DFT results

Re1 S3 Se3 V2 in Cm | SOGGA | calculated bandgap: 0.0 eV
S3 Se5 Ti4 in Pm | HSE06+D3(BJ) | calculated bandgap: 0.0 eV
Ge2 Ru1 V5 in P4̄m2, uniaxial strain ε = -1.6% along [100] | HSE03 | calculated bandgap: 0.0 eV
Co1 Sn1 in Pm3̄m | HSE06 | calculated bandgap: 0.0 eV; vs observed: Co1 Sn1 (P6/mmm): band gap = 0 eV (metallic, no gap)
AsOF in Cc | r2SCAN | calculated bandgap: 4.7 eV
Ge1 N1 Zr3 in Cmcm | LDA | calculated bandgap: 0.0 eV
Cs2SiF6 in Fm-3m | r2SCAN | calculated bandgap: 8.1 eV
S1 Te5 Zn6 in P3m1, ε_biax = -3% in the (101̄0) plane | evGW0@r²SCAN | calculated bandgap: 1.7 eV
BaBiCuS3 in Cmcm | revTPSS | calculated bandgap: 1.6 eV
Au1 O2 Sr1 in Cmmm | HSE06 (remark: doubtful) | calculated bandgap: 0.5 eV
C1 Lu3 Sn1 in Pm3̄m | OFR2 | calculated bandgap: 0.0 eV
AgFeSnSe4 in Imma, +2% biaxial strain in the (001) plane | r2SCAN | calculated bandgap: 0.0 eV